Simulation summary

- (010) NiAg2Cu2Al5 surface (Cm), t_film = 8.2 Å: GGA-PBEsol vacuum work function 4.70 eV
- CdSe (P6_3/mmc): GGA-PBE cell parameter a 4.064 Å, length of lattice vector c 6.697 Å, density ρ 6.637 g/cm^3, avg. NN distance r_NN 2.882 Å, minimum interatomic distance 2.882 Å; vs measured: CdSe (P63mc): density 5.74 g/cm³ (300 K)
- Ga4TeSe3 (P3m1): PBE+D3(BJ) theoretical max. energy gap near E_F 0.515 eV, theoretical energy of the lowest unoccupied state relative to the highest occupied state 0.515 eV
- WS2 (P6_3/mmc), two-dimensional (2D) nanosheet, 1-layer: DFT-LDA conduction-band effective mass 0.31 m0
- AgO, thin (101)-oriented layer, thickness ≈ 8 Å, Se substituted for the outermost O: DFT-LDA vacuum work function 5.39 eV
- AlGa3As4 (Cm), (010) surface, 7.9 Å film: HSE06@PBE IP 5.62 eV
- (11-20) ordered In0.4Al0.6As surface (R3m), t_film = 6.2 Å: GGA-PBEsol avg. NN distance r_NN 2.500 Å, film thickness measured between the outermost atomic centers 4.892 Å, minimum interatomic distance 2.428 Å
- MoZrS4 (P-6m2), As dopant on a S site (next to 3 Mo), site fraction 1/16: PET-OMat-S (machine-learned potential) (remark: doubtful: it includes the strain energy of another functional's geometry) substitution energy 1.50 eV
- YSc2N3 (Immm): GGA-PBE bulk modulus 181 GPa
- (001) rock salt AgBr surface, t_film = 11.7 Å: GGA-PBE surface energy per unit area 0.11 J m-2
- (10-10) ZnNiTe2 surface (P-3m1), t_film = 11.0 Å: GGA-PBEsol avg. NN distance r_NN 2.618 Å, film thickness measured between the outermost atomic centers 9.791 Å, minimum interatomic distance 2.585 Å
- (100) Pd2Au3Ag surface (C2/m), t_film = 11.6 Å: r²SCAN surface energy per unit area 1.08 J m-2
- (10-10) Li5In4 surface (P-3m1), t_film = 8.2 Å: r²SCAN (remark: doubtful: the cells may differ in a second way, such as a distortion that only some of them made, so their differences needn't come from the stated change) N(E) within ~0.2 eV of E_F 0.296 states/eV per atom
- (001) PtSnS surface (P2_13), t_film = 12.2 Å: LAK EA 4.36 eV
- TaWMo (I4mm): rSCAN N(E) within ~0.4 eV of E_F 0.416 states/eV per atom
- γ-GaSe, two-dimensional (2D) nanosheet, 1-layer: rev-vdW-DF2 conduction-band effective mass 0.15 m0
- HfO2 (Pca21), neutral O vacancy (3-fold site), 24-atom cell: r²SCAN avg. 1NN radial relaxation around the defect (+ outward, − inward) -0.004 Å, largest displacement magnitude among host-lattice atoms 0.070 Å
- rock-salt NaF (Fm-3m): GGA-PBEsol E_f -2.70 eV per atom; vs measured: formation enthalpy -575.4 kJ/mol (298 K, NIST-JANAF thermochemical tables)
- HfTiGe2Si2 (F222): optB88-vdW N(E) within ~0.2 eV of E_F 0.348 states/eV per atom
- Al2GaP3 (Cmc2_1): GGA-PBE static k value 11.2
- cubic Mo4GaSe8, neutral Se vacancy defect (3-fold site), 26 atoms per supercell: GGA-PBEsol (remark: doubtful) N(E) within ~0.4 eV of E_F 0.378 states/eV per atom
- (010) orthorhombic Cd2SnO4 surface, t_film = 10.0 Å: GGA-PBEsol IP 5.99 eV
- ordered In0.75Ga0.25N (P3m1), C dopant on a N site (site 2 of 4), site fraction 1/16: MACE-MPA-0 (machine-learned potential) substitution energy 1.83 eV
- Bi3SbS6 (Cm): PET-OMAD-S+D3(BJ) (machine-learned potential) bulk modulus 44 GPa